compound, space group, system, method, remark, result, observed
HgPbZn2S3Se, Cm, on the lattice of CdHgZn2S3Se, PBEsol, -, calculated smallest valence-to-conduction band gap at the same k-point 1.251 eV, -
HgCdZnSe3, Imm2, -, HLE17, -, calculated smallest valence-to-conduction band gap at the same k-point 1.001 eV, -
monoclinic KMgCuS2, "P2/c, #13", -, DD-PBE0, -, calculated smallest valence-to-conduction band gap at the same k-point 4.175 eV, -
triclinic C14H16Cl2N2O6, "P-1, #2", -, r²SCAN+D3(BJ), -, calculated smallest valence-to-conduction band gap at the same k-point 1.652 eV, -
alpha-lithium nitride, -, +2.4% biaxial strain in the (0001) plane, PBE0, -, calculated smallest valence-to-conduction band gap at the same k-point 2.820 eV, -
GaAl4P4As, R3m, +3.6% shear strain between [0001] and [11-20], mBJ, -, calculated smallest valence-to-conduction band gap at the same k-point 2.580 eV, -
MgPb3S2SeTe, I4mm, +1.6% uniaxial strain along [110], HSE06, -, calculated smallest valence-to-conduction band gap at the same k-point 1.225 eV; optical transition energy (median) 3.611 eV, -
tetragonal BaSrW2O8, "I-4, #82", -, LC-ωPBE, -, calculated smallest valence-to-conduction band gap at the same k-point 11.83 eV, -
monoclinic arsenic telluride, "C2/m, #12", -, N12-SX, doubtful: a label or description may not fit the structure that was computed, calculated smallest valence-to-conduction band gap at the same k-point 0.550 eV, "As2Te3 (monoclinic, C2/m): band gap 1.0 eV (0 K)"
4H-SnS2, P63mc, -, B3PW91, -, calculated smallest valence-to-conduction band gap at the same k-point 2.747 eV, "SnS2 (CdI2 type (C6), P-3m1): smallest direct gap 2.88 eV (direct transition, optical absorption)"
beta-magnesium orthosilicate, -, -, HSE06, -, calculated smallest valence-to-conduction band gap at the same k-point 6.655 eV, "Mg2SiO4 (forsterite, Pnma): band gap 7.8 eV"
Y6WO12, R-3, -, DD-RSH-CAM, -, calculated smallest valence-to-conduction band gap at the same k-point 5.581 eV; optical transition energy (median) 11.45 eV, -
rutile tin dioxide, "P42/mnm, #136", -, PBEsol, -, calculated smallest valence-to-conduction band gap at the same k-point 0.918 eV, band gap 3.6 eV (bulk)
tetragonal hafnium silicate, "I41/amd, #141", "+1% uniaxial strain along [001], other dimensions held", PBEsol, -, calculated smallest valence-to-conduction band gap at the same k-point 5.624 eV, -
tetragonal Mg2SnSiAs4, "I-42m, #121", -, HSE06, -, calculated smallest valence-to-conduction band gap at the same k-point 0.803 eV, -
monoclinic niobium pentoxide, "C2/m, #12", +3% shear strain between [001] and [010], DD-r²SCANH, -, calculated smallest valence-to-conduction band gap at the same k-point 5.239 eV, "unstrained Nb2O5 (orthorhombic, Pbam): band gap 3.5 eV"
tetragonal bismuth oxide, "P-421c, #114", +1% uniaxial strain along [110], HSE06, -, calculated smallest valence-to-conduction band gap at the same k-point 2.831 eV; ΔE vs. the undeformed cell 0.247 meV atom⁻¹; axial stress under uniaxial loading (tensile positive) 0.704 GPa, "unstrained Bi2O3 (β, tetragonal, P-421c): band gap 2.58 eV"
tetragonal Ba2CdF6, "I4/mmm, #139", -, vdW-DF2, -, calculated smallest valence-to-conduction band gap at the same k-point 4.444 eV, -
orthorhombic Mg2Cd2ZnSe5, "Imm2, #44", -, B3LYP, -, calculated smallest valence-to-conduction band gap at the same k-point 2.738 eV, -
tetragonal BeAg2SiTe4, "I-42m, #121", -, SCAN0, -, calculated smallest valence-to-conduction band gap at the same k-point 1.761 eV, -
zircon-type bismuth vanadate, -, +2.25% uniaxial strain along [001], HSEsol, -, calculated smallest valence-to-conduction band gap at the same k-point 3.758 eV, -
Pb4Cd2Se5Te, P-3m1, -, vdW-DF3-opt2, -, calculated smallest valence-to-conduction band gap at the same k-point 0.423 eV, -
CdF2, Pnma, +3% biaxial strain in the (010) plane, HSE06, -, "calculated smallest valence-to-conduction band gap at the same k-point 4.904 eV; ΔE vs. the undeformed cell 8.543 meV atom⁻¹; average in-plane normal stress (+ tensile, − compressive) 3.731 GPa", unstrained CdF2 (Fm-3m): smallest direct gap 8.4 eV
CaIrO3-type magnesium metasilicate, -, "-3% biaxial strain in the (001) plane, other dimensions held", HSE06, -, "calculated smallest valence-to-conduction band gap at the same k-point 7.935 eV; optical transition energy (median) 16.52 eV; ΔE vs. the undeformed cell 29.64 meV atom⁻¹; average in-plane normal stress (+ tensile, − compressive) -20.49 GPa", "unstrained MgSiO3 (enstatite, Pbca): band gap 8.8 eV (300 K, normal-incidence specular reflectance)"